DFT results

r²SCAN gives monoclinic Mg₅Si [P2₁/m] a V/N of 22.2 Å3/atom. r2SCAN+rVV10 gives chalcopyrite ZnSnN2 [I-42d] a V/N of 13.4 Å3/atom. r2SCAN+rVV10 gives α-PbO2-type SnO₂ a V/N of 11.8 Å3/atom. Experimentally, SnO2 (P42/mnm) has a volume of 11.92 Å³/atom (diffraction). r²SCAN predicts that trigonal CaTl₂O₂ [P-3m1] (without spin polarization) has a V/N of 19.6 Å3/atom. r2SCAN+rVV10 gives BiPd2ZrS6 [P-1] a V/N of 22.6 Å3/atom. r²SCAN predicts that tetragonal AlGa₅In₄Cu₁₀S₂₀ [I-4] has a V/N of 19.6 Å3/atom. r²SCAN gives hexagonal Mn₃Nb₂Zr₂ [P6/mmm] a V/N of 17.5 Å3/atom. r2SCAN+rVV10 gives LaBiO2 [P-1] a V/N of 21.2 Å3/atom. HSE06 predicts that triclinic WYBa₃As₅ [P-1] has a V/N of 31.3 Å3/atom. r²SCAN predicts that rhombohedral MnCa₂BaPHF₄ [R-3m] has a V/N of 16.9 Å3/atom. r2SCAN+rVV10 predicts that orthorhombic HgCs₂S₂ [Pbam] has a V/N of 36.3 Å3/atom. r²SCAN predicts that oldhamite (CaS) has a V/N of 23.1 Å3/atom. Experiment gives CaS (Fm-3m) a volume of 23.03 Å³/atom (diffraction).